r²SCAN, against HSE06's band edges predicts that H in an interstitial position in LiBeSb (No. 129) has a formation energy of interstitial H⁺ with the Fermi level at the valence band maximum of 1.65 eV.
r2SCAN predicts that CaCo<sub>2</sub>Pt<sub>10</sub>Sn<sub>3</sub> (No. 123) has a crystallographic density D<sub>x</sub> of 15.96 g cm⁻³, a decomposition energy (negative if stable) of 75 meV atom⁻¹, an energy of cohesion of 5.30 eV atom⁻¹ and an electronic density of states at the Fermi level N(E<sub>F</sub>) of 0.30 per eV per atom.
the study of a defect (r²SCAN, against HSE06's band edges, with one trapped carrier's self-interaction removed) gives a K atom occupying a Ba lattice site in Ba<sub>4</sub>ZrSe<sub>6</sub> (No. 167) a defect formation energy for a midgap Fermi level, minimized over the allowed atomic chemical potentials of -0.39 eV.
HSE06 gives Ra<sub>7</sub>Ba<sub>25</sub>O<sub>32</sub> (No. 221) a calculated E<sub>g</sub> of 3.14 eV.
r2SCAN gives the (1 0 0) surface plane of Zn<sub>2</sub>Sn<sub>3</sub>Ta<sub>2</sub>O<sub>13</sub> (No. 14) a surface energy γ of 0.80 J/m².
r2SCAN gives the (2 1 0) surface plane of tetragonal Mo<sub>5</sub>Si<sub>3</sub> (No. 140) a surface energy γ of 2.61 J/m².
LDA gives Mg<sub>6</sub>Nb<sub>21</sub>C<sub>26</sub> (No. 225) an E<sub>form</sub> of -0.39 eV atom⁻¹.
r2SCAN gives the (11-24) surface plane of LaRuInH<sub>2</sub> (No. 194) an E<sub>vac</sub> − E<sub>F</sub> of 3.57 eV.
r²SCAN+rVV10 predicts that BaHo<sub>2</sub>Te<sub>4</sub> (No. 62) has a cell volume per atom of 34.8 Å³ per atom. Measurements on BaHo2Te4 (Pnma) find a volume of 34.70 Å³/atom (diffraction).
HSE06 gives Ba<sub>3</sub>Lu(AsO<sub>4</sub>)<sub>3</sub> (No. 161) a calculated E<sub>g</sub> of 5.57 eV.
r2SCAN gives ZrAuIn (No. 216) a crystallographic density D<sub>x</sub> of 9.90 g cm⁻³, a decomposition energy (negative if stable) of -73 meV atom⁻¹ and an energy of cohesion of 4.44 eV atom⁻¹.
r²SCAN+rVV10 gives KYMgCdSeS3 (R3m) a cell volume per atom of 25.5 Å³ per atom.
r²SCAN+rVV10 predicts that CuSc2InS4 (P2/m) has a crystallographic density D<sub>x</sub> of 4.10 g cm⁻³, a decomposition energy (negative if stable) of 52 meV atom⁻¹ and an energy of cohesion of 4.95 eV atom⁻¹.
r2SCAN gives ScPaHf<sub>23</sub>Si<sub>7</sub>O<sub>64</sub> (No. 1) an E<sub>form</sub> of -3.61 eV atom⁻¹.
r2SCAN gives MgH<sub>2</sub> (No. 225) a net spin moment of 0.00 μ_B/atom.
r2SCAN predicts that the (1 0 0) surface plane of TiNbAl<sub>2</sub> (No. 139) has a surface energy γ of 1.88 J/m².
LDA gives BaAl<sub>2</sub>As<sub>2</sub> (No. 194) an E<sub>form</sub> of -0.67 eV atom⁻¹.
the study of a defect in HSE06 (with r²SCAN's lattice and size correction) predicts that a F atom occupying an O lattice site in Ga<sub>4</sub>SnO<sub>7</sub> (No. 31) has an acceptor transition level of the defect above the valence band maximum (HSE06) of 2.77 eV, a deepest defect level from the nearest band edge (HSE06) of 1.21 eV and a dopant donor level below the CBM (HSE06) of 1.21 eV.
r2SCAN gives Ti<sub>6</sub>O<sub>11</sub> (No. 12) a calculated E<sub>g</sub> of 0.00 eV.
r²SCAN+rVV10 gives VTe<sub>3</sub> (No. 63) an E<sub>exf</sub> per unit area of 26.4 meV/Å².
r²SCANh gives Mg3N2 (Ia-3) an E<sub>form</sub> of -0.92 eV atom⁻¹. Measurements on it find a formation enthalpy of -461 kJ/mol (cubic).
r²SCAN+rVV10 gives HfS2 (Ibam) a crystallographic density D<sub>x</sub> of 4.77 g cm⁻³, a decomposition energy (negative if stable) of 444 meV atom⁻¹ and an energy of cohesion of 5.64 eV atom⁻¹. Experiment gives HfS2 (P-3m1) a density of 6.03 g/cm³.
r2SCAN gives TaNb<sub>2</sub>N<sub>3</sub> (No. 189) a net spin moment of 0.00 μ_B/atom.
r2SCAN predicts that Cd<sub>2</sub>Al<sub>2</sub>O<sub>5</sub> (No. 9) has a bulk modulus B<sub>0</sub> of 162 GPa.
r2SCAN predicts that the (1 0 1) surface plane of BaAl<sub>2</sub>Ge<sub>2</sub> (No. 62) has a surface energy γ of 0.80 J/m².
r²SCAN+rVV10 gives Sn<sub>2</sub>SbTe (No. 129) a calculated E<sub>g</sub> of 0.00 eV.
r2SCAN predicts that Ba3CaAl8 (Pmma) has an E<sub>form</sub> of -0.28 eV atom⁻¹.
r²SCAN+rVV10 predicts that In7P5Te3 (R3m) has a donor level depth E<sub>C</sub> − E<sub>D</sub> (hydrogenic model) of 7.3 meV, a donor Bohr radius of 74.5 Å and an effective static dielectric constant seen by a point charge of 13.3.
r²SCAN+rVV10, against HSE06's band edges gives a K atom occupying a Ba lattice site in Ba<sub>4</sub>Pt<sub>2</sub>HfTiO<sub>12</sub> (No. 186) a depth of the defect's deepest level from the nearer band edge of 0.45 eV and an E<sub>A</sub> − E<sub>V</sub> of the dopant of 0.45 eV.
r²SCAN+rVV10 predicts that KGe<sub>3</sub>P<sub>3</sub> (No. 62) has a bulk modulus B<sub>0</sub> of 21 GPa.
r²SCAN+rVV10 gives the (1 2 0) surface plane of Zr<sub>15</sub>Ag<sub>2</sub>Hg<sub>2</sub>Sb (No. 84) a surface energy γ of 1.98 J/m².
HSEsol predicts that PdSb<sub>32</sub>O<sub>47</sub> (No. 1) has a cell volume per atom of 16.5 Å³ per atom.